Crystal & Symmetry & System & Theory & Remark & Mean atomic volume [Å3/atom] & observed \\
\hline
LiFeHfSnO$_6$ & R3, no. 146 & - & r2SCAN+rVV10 & not the ground state & 11.1 & - \\
ZnTe & F-43m & - & PBEsol & - & 27.8 & volume 28.22 Å³/atom (diffraction) \\
TiB$_3$ & R-3m, no. 166 & - & SevenNet-l3i5 (machine-learned potential) & - & 8.5 & - \\
Mg2ZrNi4Ge & P4/mmm & - & HSE06 & - & 13.9 & - \\
ordered GaTe$_{0.5}$S$_{0.5}$ & P4/mmm, no. 123 & - & PET-OMat-S (machine-learned potential) & - & 22.6 & - \\
V$_4$GaS$_8$ & F-43m, no. 216 & +1.5% (001) biaxial strain & r2SCAN & - & 17.5 & unstrained V4GaS8 (F-43m): volume 17.34 Å³/atom (diffraction) \\
Mg$_2$PbBe$_2$Te$_5$ & R3m, no. 160 & - & r2SCAN & - & 31.0 & - \\
TlHgBr$_3$ & Pm-3m, no. 221 & - & PET-MAD-S 1.6 (machine-learned potential) & - & 33.6 & - \\
Hf$_4$Si$_2$CO & P-3m1, no. 164 & - & SOGGA & - & 14.6 & - \\
NbF$_5$ & P4/n, no. 85 & external pressure of 6 GPa & HSE06+D3 & - & 11.8 & NbF5 (C2/m) at ambient pressure: volume 14.72 Å³/atom (diffraction) \\
NbZnGa & P63/mmc & - & r2SCAN+D3(BJ) & - & 15.2 & - \\
Mg$_4$Zn$_3$O$_7$ & R3m, no. 160 & -1.5% (11-20) biaxial strain & rigid-ion Morse (force field) & - & 9.1 & - \\
C$_6$H$_{10}$Cl$_4$N$_4$Sn & P-1, no. 2 & - & r2SCAN+D3(BJ) & - & 13.4 & - \\
Mn$_4$Fe$_3$Ni & I4/mmm, no. 139 & - & rVV10 & - & 11.6 & - \\
tetragonal YC$_2$ & I4/mmm, no. 139 & - & PBEsol & - & 13.4 & volume 13.95 Å³/atom (diffraction) \\
HfMoZr$_4$N$_6$ & Pm, no. 6 & [001] axis strained uniaxially by +1.2% & r2SCAN+rVV10 & - & 11.6 & - \\
LuVPO & Pmma, no. 51 & -1% (100) biaxial strain & PBEsol & - & 16.0 & - \\
P$_3$Te$_2$S$_2$ & C2/m, no. 12 & - & PET-MAD-S 1.6 (machine-learned potential) & - & 23.8 & - \\
CrTi$_2$ZrN$_4$ & R3m, no. 160 & - & PBEsol & - & 9.7 & - \\
CuBiO$_2$ & Pma2, no. 28 & external pressure of 10 GPa & LDA & - & 12.8 & - \\
SrMoPO$_2$ & P4/mmm, no. 123 & external pressure of 16 GPa & PBEsol & - & 14.0 & - \\
Hg$_3$Zn$_5$S$_6$Se$_2$ & P3m1, no. 156 & - & PET-MAD-S 1.6 (machine-learned potential) & - & 22.7 & - \\
KNbS3 & Amm2 & - & PET-OMAD-S (machine-learned potential) & - & 23.0 & - \\
bcc Hf & - & - & HSE06 & - & 22.7 & Hf (P63/mmc): volume 22.38 Å³/atom (diffraction) \\